DFT results

hexagonal NbWS4 (P-6m2, hexagonal)
functional: DFT (LDA)
cell volume per atom: 18 Å^3/atom

tetragonal CdMnBi2 (P4/nmm, tetragonal)
functional: MACE-MPA-0 (machine-learned potential)
cell volume per atom: 25 Å^3/atom

B1 LaP
functional: DFT-PBEsol
cell volume per atom: 27 Å^3/atom
experimental value: volume 27.18 Å³/atom (diffraction)

trigonal SrMg2CO (P3m1, trigonal)
functional: DFT-PBEsol
cell volume per atom: 15 Å^3/atom

rhombohedral Ni4In7Sb (R3m, rhombohedral), +1.2% biaxial strain in the (0001) plane
functional: DFT-PBE
cell volume per atom: 21 Å^3/atom

rhombohedral HgAsSe2 (R-3m, rhombohedral)
functional: DFT-PBE
cell volume per atom: 24 Å^3/atom

hexagonal ZnS (P63/mmc, hexagonal)
functional: PBE+D3(BJ)
cell volume per atom: 16 Å^3/atom
experimental value: ZnS (P63mc): volume 19.81 Å³/atom (diffraction)

RbAu4In2 (I4/mcm), +0.8% uniaxial strain along [001]
functional: DFT (r2SCAN)
cell volume per atom: 24 Å^3/atom
experimental value: unstrained RbAu4In2 (I4/mcm): volume 23.06 Å³/atom (293 K, diffraction)

monoclinic In3Ga3As5Sb (Cm, monoclinic), +0.75% uniaxial strain along [010]
functional: GFN1-xTB (tight binding)
cell volume per atom: 26 Å^3/atom

monoclinic Sn4Se5S3 (Cm, monoclinic), -1% uniaxial strain along [100]
functional: PET-OMat-S+D3(BJ) (machine-learned potential)
cell volume per atom: 25 Å^3/atom

MgTe (F-43m)
functional: SCAN
cell volume per atom: 34 Å^3/atom
experimental value: MgTe (P63mc): volume 32.42 Å³/atom (diffraction)

hexagonal Cr6IrPd (P-6m2, hexagonal)
functional: SevenNet-l3i5 (machine-learned potential)
cell volume per atom: 13 Å^3/atom

monoclinic In3AlN4 (Cm, monoclinic), +0.75% biaxial strain in the (001) plane
functional: TPSS
cell volume per atom: 15 Å^3/atom

hexagonal SiGe (P63/mmc, hexagonal)
functional: PET-OMAD-S (machine-learned potential)
cell volume per atom: 21 Å^3/atom

tetragonal Fe2Ni (I4/mmm, tetragonal), +0.8% biaxial strain in the (001) plane
functional: DFT-PBE
cell volume per atom: 12 Å^3/atom

monoclinic Ti3IrSi4 (Pm, monoclinic), -2.25% uniaxial strain along [100]
functional: DFT (r2SCAN)
cell volume per atom: 14 Å^3/atom